Computed values

At the hybrid DFT (HSE06) level, triclinic NaSbS2 in P1 shows a volume of 25.2 Å^3/atom. Experimentally, NaSbS2 (P-1) has a volume of 23.95 Å³/atom (diffraction).

At the hybrid DFT (HSE06) level, beta-Lu2Si2O7 shows a calculated VBM–CBM gap of 6.49 eV. In experiments on Lu2Si2O7 (C2/m), the optical gap is 7.15 eV (10 K, exciton peak in synchrotron VUV luminescence excitation).

According to hybrid DFT (HSE06), monoclinic WMnYNaO6 in P21 has a calculated direct gap E_g^dir of 3.55 eV, a theoretical density of 6.25 g/cm³ and a decomposition energy (negative if stable) of -1 meV atom⁻¹.

According to DFT (r2SCAN), the (0 1 1) face of orthorhombic LaC6N9 in Cmcm (remark: perhaps lowered by a distortion) has a surface energy σ of 0.12 J m⁻².

At the hybrid DFT (HSE06) level, cubic ordered BaHf0.5Ti0.5O3 in Fm-3m shows a heat of formation of -3.34 eV per atom.

According to DFT (r2SCAN), Li3Y4AgSe2S6 in C2/m has a theoretical density of 4.02 g/cm³ and an E_coh of 4.86 eV per atom.

At the DFT (r2SCAN) level, triclinic Zn41Hf4Sc18 in P1 shows a magnetic moment of 0.00 Bohr magnetons per atom.

According to r2SCAN+rVV10, the (0001) face of hexagonal AgBa2Li2AsTe2 in P63/mmc has an ionization potential of 3.80 eV.